First-principles data

compound & space group & measured & theory & remark & volume [Å3/atom] \\
\hline
AlB2-type tungsten diboride & P6/mmm & volume 8.03 Å³/atom (diffraction) & DFT-r2SCAN & - & 8.8 \\
Zn4Te3Se & R-3m & - & HSE06+D3 & - & 27.1 \\
AgCu9 & Pmmm & - & EAM (force field) & - & 12.4 \\
HfAsP & P4/nmm & - & DFT-PBEsol & - & 16.9 \\
InGa4Al & C2/m & - & PET-OMAD-S (machine-learned potential) & - & 19.3 \\
Ag2Ba2GaPbZn4 & C2 & - & PET-MAD-S 1.6 (machine-learned potential) & - & 24.0 \\
CsKTeCl4I2 & I-4m2 & - & WC & - & 35.1 \\
Au3Ge2Sn2 & C2/m & - & PET-OMat-S (machine-learned potential) & - & 22.4 \\
AlGePSr2 & P21/m & - & DFT-PBEsol & - & 27.7 \\
Mg8Ni5PdCu2 & P2/m & - & DFT-r2SCAN & - & 14.3 \\
GdKS2 & R-3m & volume 26.29 Å³/atom (293 K, diffraction) & DFT-PBEsol & - & 25.6 \\
AgCrTi2 & P4/mmm & - & DFT-PBEsol & - & 15.1 \\
BaGe4Pd4 & I4/m & - & DFT-PBEsol & - & 19.5 \\
Co2Ga2Sn & P-3m1 & - & DFT-r2SCAN & - & 14.8 \\
Mo3Sb2V3 & R32 & - & DFT-r2SCAN & - & 15.6 \\
AuMg2Rh & P4/mmm & - & r2SCAN+D3(BJ)-ATM & - & 15.7 \\
CrGaTaV5 & Pmm2 & - & DFT-r2SCAN & - & 13.8 \\
ramsdellite TiO2 & Pnma & volume 11.43 Å³/atom (diffraction) & DFT-PBEsol & - & 11.3 \\
SrV2O6 & C2/m & SrV2O6 (Pnma): volume 12.49 Å³/atom (diffraction) & DFT-r2SCAN & - & 13.1 \\
AgI2Tl & I4/mcm & volume 33.30 Å³/atom (diffraction) & DFT-PBEsol & - & 31.9 \\
CuMoNi3Ru3 & Pmm2 & - & PET-OMat-S (machine-learned potential) & - & 12.8 \\
Al5NbNi2 & I4/mmm & - & DFT-PBEsol & - & 13.7 \\
ClO3Tl & R3m & - & DFT-HSE06 & doubtful: it relaxed to a cell whose proportions differ from the given one's by over 8% & 18.7 \\
NiAl12 & Im-3 & - & MACE-MPA-0 (machine-learned potential) & - & 16.1 \\